With r2SCAN+D4, we obtain for Mn3O4 (trimanganese tetroxide) [#141] a spin moment of Mn of 3.91 μB. When it is measured, the ordered moment is 4.34 μB (hausmannite, for Mn, 4.7 K, tetrahedral A site).
With r2SCAN+rVV10, we obtain for half-Heusler MnNiSb a spin moment of Mn of 3.85 μB and a spin moment of Ni of 0.19 μB. Experimentally, MnNiSb (F-43m) has an ordered moment of 3.85 μB (for Mn, XMCD sum rules) and an ordered moment of 0.19 μB (for Ni, at 15 K, by polarised neutron scattering).
With HSE06+D3, we obtain for FeSi-type manganese silicide a spin moment of Mn of 3.12 μB. When MnSi (P213) is measured, the ordered moment is 0.4 μB (B20, for Mn, approximate, low-temperature helical phase).
With HSE06, we obtain for Bi2MnTe4 (manganese bismuth telluride) [#166] a spin moment of Mn of 4.59 μB. Experimentally, it has an ordered moment of 4.04 μB (for Mn, 10 K, neutron powder diffraction).
Calculations on MnGa4 [Im-3m] with r2SCANh yield a spin moment of Mn of 2.52 μB. When it is measured, the ordered moment is 0.8 μB (cubic PtHg4 type, for Mn, 1.5 K, neutron powder diffraction).
With PBEsol, we obtain for Na2MnGe2Se6 [I4/mcm] a spin moment of Mn of 4.04 μB.
With vdW-DF3-opt2, we obtain for monoclinic perovskite bismuth manganese trioxide [#15] a spin moment of Mn of 3.42 μB. As measured, BiMnO3 (monoclinic perovskite, C2) has an ordered moment of 3.2 μB (for Mn, 20 K, neutron powder diffraction).
Calculations on Heusler GaMnRu2 with revPBE yield a spin moment of Mn of 2.65 μB.
Calculations on Heusler Cu2InMn with vdW-DF-cx yield a spin moment of Mn of 3.55 μB.
Calculations on cubic perovskite TlMnCl3 [Pm-3m] with r²SCAN yield a spin moment of Mn of 4.38 μB. When TlMnCl3 (phase not stated) is measured, the ordered moment is 4.7 μB (for Mn, 77 K).
With r²SCAN, we obtain for CuAu-I-type platinum manganese a spin moment of Mn of 4.05 μB. When it is measured, the ordered moment is 4.3 μB (powder, for Mn, 295 K, neutron diffraction).
With BLYP, we obtain for D03 trimanganese silicide a spin moment of Mn of 2.51 μB. In the lab, Mn3Si (Fm-3m) shows an ordered moment of 0.19 μB (single crystal, for Mn, single-crystal neutron diffraction).